Formula & Space group & Case & Functional & ν$_{VRH}$ & Longitudinal wave velocity of the polycrystalline aggregate [km s⁻¹] & Shear sound speed (polycrystalline) [km s⁻¹] & Θ$_D$ (elastic) [K] & measured \\
\hline
rock-salt RbCl & Fm-3m & at 1 GPa & GGA-PBE & 0.306 & 3.278 & 1.733 & 175.7 & RbCl (Fm-3m) at ambient pressure: transverse speed of sound = 1.658 km/s (isotropic speed); RbCl (NaCl type, Fm-3m) at ambient pressure: Debye temperature = 168 K (calorimetric); RbCl (cubic, Fm-3m) at ambient pressure: Poisson's ratio = 0.29 (293 K, polycrystalline average calculated from single-crystal elastic data); RbCl (rock salt, Fm-3m) at ambient pressure: longitudinal speed of sound = 3.07 km/s (298 K, Hill average from single-crystal stiffnesses, ultrasonic pulse) \\
cubic zirconium monocarbide & - & - & GGA-PBEsol & 0.210 & 8.300 & 5.027 & 708.2 & Poisson's ratio = 0.19 (cubic), longitudinal speed of sound = 8.24 km/s (298 K), Debye temperature = 700 K (from elastic constants, per gram-atom of alloy) \\
CsCl-type ruthenium monosilicide & Pm-3m, cubic & - & GGA-PBEsol & 0.306 & 7.147 & 3.776 & 544.3 & - \\
zinc-blende GaP & F-43m & - & PET-OMAD-S (machine-learned potential) & 0.259 & 5.771 & 3.291 & 400.5 & Poisson's ratio = 0.31 (single crystal), longitudinal speed of sound = 6.32 km/s (298 K), transverse speed of sound = 3.75 km/s, Debye temperature = 460 K (zincblende, 0 K) \\